Simulation summary

Compound & Symmetry & Case & Functional & Remark & Result & observed \\
\hline
CaHgAsCl & R3̄m, No. 166 & - & LDA & - & frequency of the lowest Γ-point optical mode (negative values denote imaginary frequencies) 35.39 cm^-1 & - \\
SnP & R3m, No. 160 & - & LDA & - & density of states within about 0.2 eV of the Fermi energy 0.101 states/eV per atom & - \\
Cd₃Hg₃S₄Se₂ & P3m1, No. 156 & - & PET-OMAD-S+D3(BJ) (machine-learned potential) & - & cell volume per atom 25.3 Å3/atom & - \\
Ti2TaSn & Cmcm & - & r2SCAN & without LO-TO splitting & highest phonon wavenumber at q = 0 (without LO–TO splitting) 291 cm^-1 & - \\
Sc₂ZnAl & Fm3̄m, No. 225 & - & PBEsol & - & λ_ep 0.190; electron mean free path at 300 K 7.680 nm & - \\
InGa₂AlN₂P₂ & Pm, No. 6 & - & PBEsol & - & cell volume per atom 16.3 Å3/atom & - \\
Pb₅SnS₄Se₂ & P3̄m1, No. 164 & (112̄0) biaxial strain, ε = -1.2% & PBEsol & - & computed energy gap 0.00 eV & - \\
Al₃GaP₃As & Pmm2, No. 25 & - & PBEsol & - & frequency of the lowest Γ-point optical mode (negative values denote imaginary frequencies) 86.77 cm^-1; average ε_∞ 9.197; static refractive index n(0) averaged over directions 3.033 & - \\
Au₃Pd₂In & P6̄m2, No. 187 & lattice fixed to that of Au₃Ag₂In & r2SCAN & - & density of states within about 0.2 eV of the Fermi energy 0.411 states/eV per atom & - \\
ZnIn₂SiO₆ & R3, No. 146 & - & LDA & - & effective mass of electrons 0.24 m0 & - \\
Sc₂Te₂Se & Cc, No. 9 & [010], [001] shear strain component = +3% & evGW0@r2SCAN & - & computed energy gap 1.68 eV & - \\
Ga2AlN3 & I-4m2 & - & mBEEF & - & cell volume per atom 11.0 Å3/atom & - \\
Ir2CuZn & P4mm & - & PET-MAD-S 1.6 (machine-learned potential) & - & frequency of the lowest Γ-point optical mode (negative values denote imaginary frequencies) 106.8 cm^-1 & - \\
Li₄SrSb₂ & R3̄m, No. 166 & - & PBEsol & - & frequency of the lowest Γ-point optical mode (negative values denote imaginary frequencies) 65.14 cm^-1 & - \\
SrAg₂PbS₄ & I4̄2m, No. 121 & +1.5% axial strain along [100] at fixed cross-section & r2SCAN+SOC & - & density of states within about 0.2 eV of the Fermi energy 0.566 states/eV per atom & - \\
Hf₄AlAsN₂ & P6̄m2, No. 187 & - & HSE06 & - & E_form -1.22 eV per atom & - \\
BaSr₂Ca₃Mg₆ & C2/m, No. 12 & - & SevenNet-0 (machine-learned potential) & - & VRH shear modulus G 8.85 GPa; Hill Young's modulus E_H 23.19 GPa; max. Γ phonon freq. (computed cell) 155.2 cm^-1; energy of mixing ΔE_mix (reference states: BaCaMg₂ and SrCaMg₂, both in space group P4/mmm) -0.178 meV/atom; Poisson's ratio (Voigt–Reuss–Hill average) 0.310; isotropic aggregate V_P 3.740 km/s & - \\
Cd₂PCl₂ & C2/m, No. 12 & - & MS0 & - & cell volume per atom 24.9 Å3/atom & Cd2PCl2 (P21/c): volume 23.90 Å³/atom (diffraction) \\
Ba₂MgS₃ & P3̄m1, No. 164 & - & PBEsol & - & elastic stiffness c13 39.43 GPa; elastic stiffness c33 89.10 GPa; elastic stiffness c44 34.49 GPa; Poisson's ratio (Voigt–Reuss–Hill average) 0.314; isotropic aggregate V_P 4.486 km/s; polycrystalline transverse sound velocity 2.337 km/s & - \\
LuNbO4 & P2/c & - & r2SCAN & - & E_form -3.43 eV per atom & - \\
Mg₂NiO₃ & Immm, No. 71 & - & r2SCAN+rVV10 & - & E_form -2.43 eV per atom & - \\
BaGaBi & P3m1, No. 156 & - & r2SCAN & without LO-TO splitting & highest phonon wavenumber at q = 0 (without LO–TO splitting) 148 cm^-1 & - \\
half-Heusler TaFeSb & F4̄3m, No. 216 & - & LDA & - & effective mass of electrons 0.34 m0 & - \\
Y₄HfRu & P4/mmm, No. 123 & lattice fixed to that of Sc₄HfRu & PBEsol & - & ρ(300 K) 50.3 μΩ·cm & - \\